Computed values

Formula	Space group	System	Functional	Remark	Result	expt.
GaAl<sub>2</sub>PSb<sub>2</sub>	Imm2, no. 44	-	PET-MAD-S 1.6 (machine-learned potential)	without LO-TO splitting	highest zone-center phonon frequency 412 cm⁻¹	-
BaGeF<sub>4</sub>	Amm2, no. 38	-	SG4	-	volume 18.0 Å³ per atom	-
HfZrCSe	P63mc	-	r2SCAN	-	density of states within about 0.2 eV of the Fermi level 0.183 states/eV per atom	-
V<sub>4</sub>N	Cmmm, no. 65	-	r2SCAN+rVV10	-	calculated band gap 0.00 eV	-
CuInGa<sub>4</sub>O<sub>8</sub>	F-43m, no. 216	-	r2SCAN	-	net magnetic moment 0.01 μB per atom	-
WPt<sub>3</sub>	I4/mmm, no. 139	at p = 5 GPa	r2SCAN	-	volume 15.0 Å³ per atom	-
AgHSe	Aem2	-	LDA	-	bulk modulus 21 GPa	-
Ca<sub>2</sub>NiN<sub>2</sub>	I4/mmm, no. 139	-	PBE0	-	net magnetic moment 0.00 μB per atom	-
FeSbO4	Cmmm	-	PBEsol	doubtful: it relaxed to a cell whose proportions differ from the given one's by over 8%	net magnetic moment 0.75 μB per atom	-
PTO (PbTiO<sub>3</sub>)	P2<sub>1</sub>/m, no. 11	-	PBEsol	-	formation energy -2.36 eV per atom	PbTiO3 (distorted CaTiO3 type, P4mm): formation enthalpy -286.5 kcal/mol (298 K)
B19 WIr	-	ε<sub>biax</sub> = +1.6% in the (001) plane	TM	-	volume 15.2 Å³ per atom	unstrained WIr (Pmma): volume 14.78 Å³/atom (diffraction)
Ga<sub>3</sub>SeS<sub>2</sub>	P-1, no. 2	-	rVV10	doubtful: it relaxed to a cell whose proportions differ from the given one's by over 8%	hole mass (harmonic mean over directions) 0.245 m_e; shear modulus (Hill average) 18.56 GPa; Young's modulus (Hill average) 46.97 GPa; highest zone-centre vibration of the computed cell 325.7 cm⁻¹; energy of mixing from GaS and GaSe in the R-3m structure 2.875 meV/atom; Poisson's ratio (Hill average) 0.265	-
Al3AsSb2	P3m1	-	HSE06	-	calculated band gap 1.10 eV	-
Sc<sub>2</sub>HfAlC	P4/mmm, no. 123	-	MACE-MPA-0 (machine-learned potential)	-	shear modulus (Hill average) 87.78 GPa; Young's modulus (Hill average) 209.6 GPa; elastic constant C11 204.8 GPa; elastic constant C12 54.77 GPa; elastic constant C13 58.96 GPa; elastic constant C33 283.2 GPa	-
W<sub>3</sub>Si<sub>4</sub>	I4/mmm, no. 139	+2.25% shear, axes [110] and [001]	r2SCAN	-	calculated band gap 0.00 eV	-
La3FeNiAu2	Cm	-	r2SCAN	not the ground state	volume 24.6 Å³ per atom	-
Mg<sub>2</sub>SiGeSb<sub>4</sub>	I-4, no. 82	-	r2SCAN	-	volume 30.8 Å³ per atom	-
Ni<sub>2</sub>C	Pnnm, no. 58	-	r2SCAN	without LO-TO splitting	highest zone-center phonon frequency 665 cm⁻¹	-
C15 TiCr<sub>2</sub>	-	+3.38% shear, axes [001] and [110]	HSE12	-	density of states within about 0.2 eV of the Fermi level 0.290 states/eV per atom; energy relative to the unstrained cell 4.595 meV/atom; shear stress 3.449 GPa	-
CaLi<sub>2</sub>AlS<sub>4</sub>	I-42m, no. 121	-	r2SCAN	-	density of states within about 0.2 eV of the Fermi level 0.813 states/eV per atom	-
RbC	P-62m, no. 189	-	DSH	-	calculated smallest direct gap 6.855 eV	-
YSc<sub>2</sub>In<sub>2</sub>N<sub>5</sub>	Cm, no. 8	ε<sub>biax</sub> = +3% in the (001) plane	r2SCAN	without LO-TO splitting	highest zone-center phonon frequency 615 cm⁻¹	-
Ti<sub>4</sub>NbMo<sub>3</sub>C<sub>4</sub>	R3m, no. 160	-	HSE06	-	volume 12.7 Å³ per atom	-
Sr<sub>3</sub>InO	Pm-3m, no. 221	-	SevenNet-l3i5 (machine-learned potential)	-	lowest optical phonon at the zone centre (negative if imaginary) 70.60 cm⁻¹	-